Q: What does DFT (r2SCAN) give for NaBi3O4Br2 in Amm2?
A: The volume is 19.7 Å³ per atom.

Q: What does DFT (PBEsol) give for the copper silver antimonide CuAgSb2 in Pm?
A: The volume is 20.1 Å³ per atom.

Q: What does hybrid DFT (HSE06) give for the strontium lanthanum palladium arsenide SrLaPd2As2 in Imm2?
A: The volume is 22.9 Å³ per atom.

Task: estimate the PET-OMat-S (machine-learned potential) result for Sc2ZrNiCu2AlGa2 in Amm2.
Answer: volume 16.3 Å³ per atom

Task: estimate the DFT (r2SCAN) result for NiIn6 in P4/mmm.
Answer: volume 23.3 Å³ per atom

Q: What does DFT (PBEsol) give for SrZnOTe in P6_3mc?
A: The volume is 22.8 Å³ per atom.

Q: What does SevenNet-0 (machine-learned potential) give for Pb4Sb2O in I4mm (remark: doubtful: it relaxed to a cell whose proportions differ from the given one's by over 8%)?
A: The volume is 29.4 Å³ per atom.

Task: estimate the DFT (r2SCAN) result for K2Hf2BrCl5 in Amm2.
Answer: volume 26.7 Å³ per atom

Task: estimate the hybrid DFT (HSE06) result for the cesium palladium hydride Cs2PdH4 in I4/mmm.
Answer: volume 25.3 Å³ per atom

Task: estimate the DFT (r2SCAN) result for Sc5PSe4 in I4/m.
Answer: volume 20.2 Å³ per atom

In experiments on LuSF (R-3m), the volume is 18.72 Å³/atom (diffraction).
Q: What does PET-OMat-S (machine-learned potential) give for LuSF in R-3m?
A: The volume is 18.4 Å³ per atom.

Task: estimate the r2SCAN+D3(BJ) result for Bi4Se3S5 in Cm.
Answer: volume 25.5 Å³ per atom

Q: What does DFT (r2SCAN) give for the Cu-In compound Cu4In in Imma?
A: The volume is 13.4 Å³ per atom.

Task: estimate the DFT (r2SCAN) result for the magnesium cadmium mercury sulfide MgCdHgS3 in Imm2.
Answer: volume 24.6 Å³ per atom

Task: estimate the DFT (PBEsol) result for Hg3Zn3Se4Te2 in Cm.
Answer: volume 27.4 Å³ per atom

Q: What does PET-OMat-S (machine-learned potential) give for Ru2NiAl3 in P4/mmm?
A: The volume is 13.1 Å³ per atom.

Q: What does PET-OMAD-S+D3(BJ) (machine-learned potential) give for the silver aluminum indium selenide AgAl3In2Se8 in P-4?
A: The volume is 24.3 Å³ per atom.

Task: estimate the DFT (r2SCAN) result for La5Ga2 in C2/c.
Answer: volume 31.1 Å³ per atom

Q: What does rigid-ion Morse (force field) give for the titanium tin oxide Ti2SnO6 in P-31m?
A: The volume is 10.9 Å³ per atom.

Task: estimate the DFT (r2SCAN) result for CdZn3Se3Te in Imm2.
Answer: volume 25.6 Å³ per atom

Task: estimate the DFT (PBEsol) result for Hf2NiC in Cmcm.
Answer: volume 14.1 Å³ per atom

Task: estimate the PET-OMAD-S (machine-learned potential) result for La3Ir2PtSn3 in P-62m.
Answer: volume 22.7 Å³ per atom

Task: estimate the DFT (r2SCAN) result for the Sr-Ca-Ag-Al compound SrCa3Ag8Al8 in I4mm.
Answer: volume 21.0 Å³ per atom

Q: What does PET-OMat-S (machine-learned potential) give for Ti2Cu3Ga in P2/m?
A: The volume is 14.2 Å³ per atom.